Computed values

orthorhombic Ti3MoCo2 intermetallic [Fmm2] by DFT (PBEsol) → density of states within about 0.2 eV of the Fermi level 1.263 states/eV per atom, shear modulus (Hill average) 38.31 GPa, Young's modulus (Hill average) 107.6 GPa, Drude plasma energy (mean over directions) 2.491 eV, resistivity times mean free path, ρλ (mean over directions) 14.27 10⁻¹⁶ Ω m², Poisson's ratio (Hill average) 0.404
triclinic Ag2 Au2 Br3 Cl5 [P1] by HSE06+D3(BJ) → calculated band gap 1.77 eV
CdI2-type hafnium(IV) sulfide, +1% [1-100] uniaxial strain by QSGW → calculated band gap 2.26 eV [expt.: unstrained HfS2 (P-3m1): band gap 2.06 eV (20 K, transmittance and thermoreflectance)]
trigonal hafnium tantalum tungsten nitride Hf2TaW2N5 [P3m1] by r2SCAN meta-GGA → density of states within about 0.2 eV of the Fermi level 0.298 states/eV per atom